Al₅InN₂As₄ (P3m1, #156) by WC => volume 19.2 Å³/atom
Cd₃ZnSe₃Te (Pmm2, #25) by PBEsol => volume 28.1 Å³/atom
AgZn₅ (P6̄2m, #189) by SOGGA => volume 14.1 Å³/atom
TaSe₅ (Cmcm, #63), (100) plane strained biaxially by +1% by rVV10 => volume 26.1 Å³/atom
Ag2SnBiTe4 (Imma), Imma order with 46% unlike pairs by r²SCAN => volume 28.7 Å³/atom
Li₂BaGeS₃Se (Cm, #8) by PBEsol => volume 22.8 Å³/atom
SnO₂ (Pbca, #61) by r²SCAN => volume 12.7 Å³/atom [lab value: SnO2 (P42/mnm): volume 11.92 Å³/atom (diffraction)]
CaO₆Br₂ (C2/c, #15) by MACE-MPA-0 (machine-learned potential) => volume 16.2 Å³/atom
Ca₃FeRuSe₈ (R3m, #160) by r²SCAN => volume 25.6 Å³/atom
FeBiTe (P21/c) by r²SCAN => volume 21.7 Å³/atom
Pt2Al3 (P-3m1), -2.4% uniaxial strain along [0001] by rMS-RPBEl => volume 15.9 Å³/atom
FeCoPd4 (P21/m) by PBEsol => volume 13.6 Å³/atom